First-principles data

Calculations on Co3Pt2Ni3 (P-4m2) (-1.6% biaxial strain in the (001) plane) with rSCAN yield a calculated energy band gap of 0.00 eV.

With GGA-PBE, we obtain for Li2TaAsO6 (R-3) a calculated energy band gap of 2.68 eV.

Calculations on InGaAl2O6 (R3) with GGA-PBEsol yield a calculated energy band gap of 3.14 eV.

With PBE0@PBE, we obtain for In2GaBN4 (P3m1) a calculated energy band gap of 1.73 eV.

With DFT-LDA, we obtain for Nb2Si4C5 (R-3m) a calculated energy band gap of 0.00 eV.

Experimentally, GaAl2N3 (alloy, P63mc) has a band gap of 4.87 eV (film, optical transmittance and reflectance). Calculations on GaAl2N3 (P-3m1) (+2.4% biaxial strain in the (0001) plane, other dimensions held) with HSE06@PBE yield a calculated energy band gap of 2.86 eV.

With GFN1-xTB (tight binding), we obtain for an atomically thin sheet of tungsten disulfide (+1.5% uniaxial strain in its plane, at right angles to a shortest lattice vector, other dimensions held) a calculated energy band gap of 0.00 eV.

Calculations on In2GaAlN4 (P3m1) (P3m1 order with 10% unlike pairs) with GGA-PBE yield a calculated energy band gap of 0.24 eV.